Computed values

Formula; Space group; Case; expt.; Theory; Result
CaTeO4; P2/c; -; CaTeO4 (Pna21): volume 16.87 Å³/atom (293 K, diffraction); HSE06; mean atomic volume 13.2 A^3/atom
Sc3P2Se; Immm, no. 71; same cell size and shape as Sc3As2Se; -; r2SCAN; electronic density of states near the Fermi level (within about 0.2 eV) 0.320 states/eV per atom